Computed values

TM run on trigonal Al₂Co₂Ge (P-3m1) finished: density of states within about 0.2 eV of the Fermi energy = 0.633 states/eV per atom
HSE12+SOC run on cubic Al₂Ni (Fm-3m) finished: calculated energy gap = 0.0 eV
HSE06 run on orthorhombic HfO₈TiZr₂ (Cmm2) finished: calculated direct band gap = 4.268 eV
r²SCAN run on Li3PTeSe3 (Cm) finished: a = 8.620 Å, cell parameter along the b axis = 8.602 Å, unit-cell edge length c = 6.732 Å, theoretical density = 3.517 g/cc, mean nearest-neighbour distance = 2.372 Å, angle β between the conventional lattice vectors a and c = 128.0 °
HISS run on monoclinic CuHg₂InS₄ (Cm) finished: conduction-band effective mass = 0.14 m_e
PET-OMAD-S (machine-learned potential) run on orthorhombic ClCs₂I₃Mg (Immm) finished: Voigt–Reuss–Hill shear modulus = 6.97 GPa, Hill Young's modulus EH = 18.09 GPa, maximum phonon frequency at Γ (simulation cell) = 211.4 cm-1, energy of mixing ΔE_mix (reference states: Cs₂MgCl₄ and Cs₂MgI₄, both in space group I4/mmm) = 0.769 meV per atom, νH = 0.298, aggregate compressional wave velocity VP = 2.403 km/s
PBEsol run on tetragonal AlMgNi₂ (P4/mmm) finished: lowest optical-branch frequency at the BZ center (negative for an imaginary mode) = 171.1 cm-1, ab-plane electron-phonon resistivity at 300 K = 6.241 uOhm cm, phonon-limited electrical resistivity ρc at 300 K = 6.527 uOhm cm, total EPC strength λ = 0.219, 300 K electron mean free path = 15.83 nm
SevenNet-0 (machine-learned potential) run on triclinic ClCuF₅LiSr (P1) finished: transverse elastic wave velocity in the polycrystal = 2.151 km/s, elastic Debye temperature θD = 292.2 K
vdW-DF run on LaPt2Al2B (P4/mmm) finished: density of states within about 0.2 eV of the Fermi energy = 0.623 states/eV per atom
HSE12s run on orthorhombic ordered Hf₃Te₀.₅Se₁.₅ (Amm2) finished: calculated energy gap = 0.0 eV
HSE06 run on orthorhombic ordered Mg₀.₅Hg₀.₅Se (Pmn2₁) finished: calculated energy gap = 1.3 eV
r²SCAN run on tetragonal ordered AlP₀.₂₅As₀.₇₅ (P-4m2) finished: formation enthalpy = -0.7 eV per atom
vdW-DF-cx run on cubic AgBa₂O₆Re (Fm-3m) finished: formation enthalpy = -2.3 eV per atom
SOGGA run on cubic KLiO (F-43m), cell parameters taken from LiAgO (remark: without LO-TO splitting) finished: highest optical phonon frequency at Γ = 455 cm-1
PBEsol run on tetragonal Hf₂O₈SiZr (I-4) finished: maximum phonon frequency at Γ (simulation cell) = 830.8 cm-1, energy of mixing ΔE_mix (reference states: Zr₃SiO₈ and Hf₃SiO₈, both in space group I-42m) = -0.433 meV per atom
HSE06 run on orthorhombic AsIn₆P₅ (C222) finished: calculated energy gap = 1.2 eV
LDA run on orthorhombic PtRuW₂ (Amm2) finished: density of states within about 0.2 eV of the Fermi energy = 0.879 states/eV per atom
PBEsol run on Zn4SeTe3 (P4/mmm) finished: formation enthalpy = -0.2 eV per atom
HSE06 run on monoclinic Ga₂In₂S₂SeTe (Pm) finished: calculated energy gap = 1.7 eV
r²SCAN run on karrooite (magnesium dititanate) (Cmcm) finished: formation enthalpy = -3.3 eV per atom; vs measured: formation enthalpy = -2508 kJ/mol (powder, 298 K, quoted from thermochemical tables)
MACE-MPA-0 (machine-learned potential) run on BaMgAu2Zn2 (P-3m1) finished: Voigt–Reuss–Hill shear modulus = 20.82 GPa, Hill Young's modulus EH = 54.64 GPa, c11 = 91.46 GPa, c12 = 47.33 GPa, c13 = 26.19 GPa, c33 = 67.26 GPa
SevenNet-l3i5 (machine-learned potential) run on rhombohedral CdS₃SeZn₃ (R3m) finished: c44 = 18.55 GPa, νH = 0.339, aggregate compressional wave velocity VP = 4.511 km/s, transverse elastic wave velocity in the polycrystal = 2.229 km/s, elastic Debye temperature θD = 263.7 K
r²SCAN run on MgPb2SnTe3S (Pm) finished: volume = 31 Å³ per atom
HSE06 run on tetragonal CSi₅Y₈ (I-4) finished: volume = 23 Å³ per atom
HSE06 run on tetragonal As₂Si₂TaTi (P4mm) finished: formation enthalpy = -0.7 eV per atom
PBEsol run on hexagonal Cu₂InPd₃ (P-6m2) finished: volume = 15 Å³ per atom
PBEsol+DMFT run on TiZr2N3 (P63/mmc) finished: largest long-lived d-shell local moment in the paramagnetic state = 0.132 μ_B, maximum instantaneous local moment of a d shell = 1.447 μ_B, effective mass enhancement = 1.110
CHGNet 0.3.0+D3(BJ) (machine-learned potential) run on orthorhombic strontium tin oxide (Cmcm), ε_[100] = +1.6%, uniaxial finished: volume = 14 Å³ per atom; vs measured: unstrained SrSnO3 (Pnma): volume = 13.13 Å³/atom (diffraction)
MS-PBEl run on BiHBr2 (P63/mmc) finished: calculated energy gap = 1.2 eV
PBEsol run on cubic F₆NaRb₂Rh (Fm-3m) (remark: without LO-TO splitting) finished: highest optical phonon frequency at Γ = 543 cm-1
r²SCAN run on hexagonal Cu₂Pt (P-62m), cell parameters taken from NiCu₂ finished: density of states within about 0.2 eV of the Fermi energy = 0.384 states/eV per atom
r2SCAN+D3(BJ) run on TiMoS2Te2 (P3m1) finished: a = 3.438 Å, unit-cell edge length c = 13.06 Å, theoretical density = 5.752 g/cc, mean nearest-neighbour distance = 2.527 Å, min. Mo–1NN distance = 2.447 Å, longest Mo–neighbour distance in the first coordination sphere = 2.720 Å